Cu2Ga2SSe3(11-1) surface (space group C2), terminated by CuGaSeS over GaSe2, from the bulk band edges | r2SCAN | VBM depth below vacuum 5.2 eV
C18H36La2O18S6 (space group P-1), (01-1) surface, ending in H (out of CH2) over H (out of H2S), half a plane of H, HS (out of H2S), O, CH (out of CH2) and CO, from the bulk band edges | r2SCAN+rVV10 | VBM depth below vacuum 5.5 eV
Ca5O6Sr(111) surface (space group C2/m), terminated by SrCaO2 over Ca2O2, from the bulk band edges | r2SCAN | VBM depth below vacuum 4.0 eV
Bi3AlO6 (space group Cmc21), (110) surface, ending in O over Bi, O and Al, from the bulk band edges | r2SCAN | VBM depth below vacuum 5.8 eV
gallium orthoarsenate(001) surface (space group C2221), terminated by a half-occupied layer of Ga over O, from the bulk band edges | HSE06 | VBM depth below vacuum 9.8 eV
post-perovskite calcium tin oxide(130) surface, terminated by CaO over 2 O, from the bulk band edges | HSE06 | VBM depth below vacuum 6.1 eV [lab value: CaSnO3 (Pnma): ionisation energy 8.305 eV (film, 12 nm, in situ UPS)]
CaHfIn2O6(01-12) surface (space group R3), terminated by 2 O over CaHf, from the bulk band edges | r2SCAN | VBM depth below vacuum 5.7 eV
barium disulfate(01-1) surface (space group P-1), terminated by O over S and 2 O, from the bulk band edges | HSE06 | VBM depth below vacuum 9.7 eV